DFT results

ScCu₂InO₄ (scandium copper indium oxide) (space group C2/m, #12) by DFT-PBEsol → incompressibility 139 GPa
CoIrAl2 (space group P4/mmm) by optB86b-vdW → magnetic moment per atom 0.06 Bohr magnetons per atom
CdMnTe2 (space group R3m) by DFT-PBE (remark: not the ground state) → magnetic moment per atom 1.25 Bohr magnetons per atom
ScV₂CoH₆ (scandium vanadium cobalt hydride) (space group Amm2, #38) by DFT (LDA) → DOS within ~0.2 eV of EF 0.503 states/eV per atom
Mg10GeBi (space group C2), +2.4% biaxial strain in the (001) plane by MACE-MPA-0 (machine-learned potential) → E_strain 3.867 meV/atom, mean in-plane stress (negative in compression) 1.105 GPa
Sr2HfTiO6 (space group Amm2) by DFT-PBE (remark: doubtful: it includes the strain energy of another functional's geometry) → formation enthalpy -3.28 eV atom⁻¹
wurtzite zinc oxide by SCAN → theoretical energy band gap 1.17 eV; vs experiment: band gap = 3.4 eV (wurtzite, 300 K)
Ca₃AsTaO₇ (space group I4mm, #107) by DFT (LDA) → theoretical energy band gap 0.00 eV
WMoS2Se2 (space group P3m1), +3% biaxial strain in the (0001) plane, other dimensions held by CHGNet 0.3.0+D3(BJ) (machine-learned potential) → E_strain 22.82 meV/atom, mean in-plane stress (negative in compression) 6.007 GPa
Ge₅Si (space group Imm2, #44), +1% biaxial strain in the (001) plane by DFT-PBEsol → mean atomic volume 22.7 Å3/atom
CdZnSnO₄ (cadmium zinc tin oxide) (space group Pmc2₁, #26) by CHGNet 0.3.0 (machine-learned potential) (remark: without LO-TO splitting) → ω_max(Γ) 611 cm⁻¹
ZnCdSeTe (space group P3m1, #156), -1% biaxial strain in the (0001) plane by DFT-PBE (remark: without LO-TO splitting) → ω_max(Γ) 196 cm⁻¹
ZrHf₃S₄Se₄ (space group P3m1, #156), +2.4% biaxial strain in the (0001) plane by PET-OMat-S+D3(BJ) (machine-learned potential) → mean atomic volume 23.7 Å3/atom
Ba₂TiPbO₆ (barium titanium lead oxide) (space group P4mm, #99) by DFT-PBEsol → elastic tensor component C44 74.58 GPa, Poisson's ratio (Hill) 0.248, speed of sound (longitudinal, polycrystalline) 5.547 km s⁻¹, transverse elastic wave velocity in the polycrystal 3.212 km s⁻¹, θD from elastic constants 436.7 K
CsInO2 (space group P63/mmc), at 8 GPa by DFT (LDA) → mean atomic volume 15.1 Å3/atom
Bi₂TiAlO₆ (bismuth titanium aluminum oxide) (space group Amm2, #38) by DFT-PBEsol → formation enthalpy -2.14 eV atom⁻¹
Y₂PtSnO₆ (yttrium platinum tin oxide) (space group R3̄, #148) by DFT-PBE → DOS within ~0.2 eV of EF 0.550 states/eV per atom
barium iodide (space group R3̄m, #166) by optB88-vdW → mean atomic volume 49.3 Å3/atom; vs experiment: BaI2 (Pnma): volume = 42.18 Å³/atom (diffraction)
InGaAl₂Sb₄ (indium gallium aluminum antimonide) (space group P1, #1), P1 order with 50% unlike pairs by PET-MAD-S 1.6 (machine-learned potential) → E − E(Cm order, 46% unlike pairs) 1.081 meV/atom
In2Al2N3P (space group Pmm2) by DFT-PBE → DOS within ~0.2 eV of EF 0.077 states/eV per atom
Ba₂ZrPbO₆ (barium zirconium lead oxide) (space group P4/mmm, #123) by DFT (r2SCAN) (remark: doubtful) → reciprocal of the direction-averaged inverse hole effective mass 1.536 m_e
CdCuF3 (space group P2/m) by DFT-PBE (remark: doubtful) → reciprocal of the direction-averaged inverse hole effective mass 3.753 m_e
β′-ZnAg (space group Pm3̄m, #221), +0.5% uniaxial strain along [111] by WC → theoretical energy band gap 0.00 eV; vs experiment: unstrained ZnAg (phase not stated): band gap = 0 eV (metallic, no gap)
InBSb₂ (space group R3m, #160) by SevenNet-l3i5 (machine-learned potential) → formation enthalpy 0.42 eV atom⁻¹